[PET-OMAD-S+D3(BJ) (machine-learned potential)] zirconium tetrachloride (ZrCl4) in P2/c: volume = 26 A^3/atom [observed: volume = 27.82 Å³/atom (diffraction)]
[AM05] Ru2HfSc in P4/mmm: volume = 16 A^3/atom
[r²SCAN+D3(BJ)] NbW3S4Te4 in Pm, (010) biaxial strain, ε = +1.2%: volume = 23 A^3/atom
[PBEsol] boron phosphate (BPO4) in P21, at p = 15 GPa: volume = 9 A^3/atom [observed: BPO4 (P3121) at ambient pressure: volume = 9.48 Å³/atom (diffraction)]
[PET-OMat-S (machine-learned potential)] PbSiGe2 in P3m1: volume = 27 A^3/atom
[PBE] ordered Hf0.5Zr0.5NiSn in R3m, (11-20) biaxial strain, ε = +4.5%: volume = 20 A^3/atom
[PBEsol] ordered Sc0.75In0.25N in Cmmm: volume = 12 A^3/atom
[MACE-MPA-0 (machine-learned potential)] HfZrSn2O8 in P2: volume = 12 A^3/atom